DFT results

Calculations on GdSc2ZnN (space group P4/mmm) with hybrid DFT (HSE06) yield a cell volume per atom of 18.9 Å^3/atom. With DFT (r2SCAN), we obtain for Ti5Mg3 (space group Cmmm) a cell volume per atom of 18.5 Å^3/atom. With PET-MAD-S 1.6 (machine-learned potential), we obtain for FrAg2CuSe2 (space group C2/m) (remark: doubtful: it relaxed to a cell whose proportions differ from the given one's by over 8%) a cell volume per atom of 33.0 Å^3/atom. With DFT (PBEsol), we obtain for Ga4Al3InAs6Sb2 (space group Cm) (+2.4% strain applied along the [100] axis) a cell volume per atom of 25.3 Å^3/atom. Calculations on VS (space group P6_3mc) with DFT (PBEsol) yield a cell volume per atom of 18.8 Å^3/atom. As measured, VS (P63/mmc) has a volume of 14.21 Å³/atom (diffraction). Calculations on Ge4Sn2STe5 (space group P3m1) with DFT (r2SCAN) yield a cell volume per atom of 28.4 Å^3/atom. With DFT (PBEsol), we obtain for MoGe2 (space group P6_222) a cell volume per atom of 14.8 Å^3/atom. Measurements on MoGe2 (Pnma) find a volume of 15.65 Å³/atom (diffraction). With SOGGA11, we obtain for Hg2Cd3Se4Te (space group Imm2) (-1% biaxial strain in the (100) plane) a cell volume per atom of 32.9 Å^3/atom. Calculations on Sn4NO (space group I41md) with vdW-DF2 yield a cell volume per atom of 27.3 Å^3/atom. With DFT (PBEsol), we obtain for CsAgAu2Se2 (space group C2/m) (C2/m ordered phase, 67% dissimilar pairs) a cell volume per atom of 30.6 Å^3/atom. Calculations on hexagonal ZrO (space group P-62m) (biaxial ε∥ = +0.5%, (0001) plane) with PET-MAD-S 1.6 (machine-learned potential) yield a cell volume per atom of 13.1 Å^3/atom. Experiment gives unstrained ZrO (Fm-3m) a volume of 12.33 Å³/atom (diffraction). With DFT (PBEsol), we obtain for infinite-layer SrCuO2 (space group P4/mmm) (-3.6% biaxial strain in the (100) plane) a cell volume per atom of 12.3 Å^3/atom. Calculations on CCl4 (space group I-42m) with rVV10 yield a cell volume per atom of 23.8 Å^3/atom. With DFT (PBEsol), we obtain for V8O15 (space group P-1) (+0.75% strain applied along the [010] axis) a cell volume per atom of 9.8 Å^3/atom. Measurements on unstrained V8O15 (P-1) find a volume of 9.90 Å³/atom (diffraction). Calculations on Hf5SnN8 (space group F-43m) with PET-OMAD-S (machine-learned potential) yield a cell volume per atom of 13.0 Å^3/atom. Calculations on MgCd3Se3Te (space group Pmm2) (biaxial ε∥ = +1%, (001) plane) with SOGGA yield a cell volume per atom of 23.1 Å^3/atom. Calculations on Zr8W (space group I4/mmm) (biaxial ε∥ = +0.5%, (001) plane) with DFT (r2SCAN) yield a cell volume per atom of 22.3 Å^3/atom. With DFT-LDA, we obtain for GeBr4 (space group C2/c) (at 8 GPa) a cell volume per atom of 23.2 Å^3/atom. Experiment gives GeBr4 (P21/c) at ambient pressure a volume of 34.68 Å³/atom (93 K, diffraction). Calculations on PtPd6Cu (space group P4/mmm) with DFT (r2SCAN) yield a cell volume per atom of 14.6 Å^3/atom. Calculations on La4Pd3Rh (space group Cm) (ordered variant in Cm) with PET-MAD-S 1.6 (machine-learned potential) yield a cell volume per atom of 24.6 Å^3/atom. Calculations on KCO2H (space group Cmcm) with optPBE-vdW yield a cell volume per atom of 14.1 Å^3/atom. Calculations on InGaN2 (space group R3m) with GFN1-xTB (tight binding) yield a cell volume per atom of 14.9 Å^3/atom. Calculations on Co6TiSi4 (space group P-6m2) with CHGNet 0.3.0 (machine-learned potential) yield a cell volume per atom of 11.7 Å^3/atom. With PET-OMAD-S (machine-learned potential), we obtain for Hg4Zn3Te7 (space group R3m) (R3m ordered phase, 43% dissimilar pairs) a cell volume per atom of 31.7 Å^3/atom.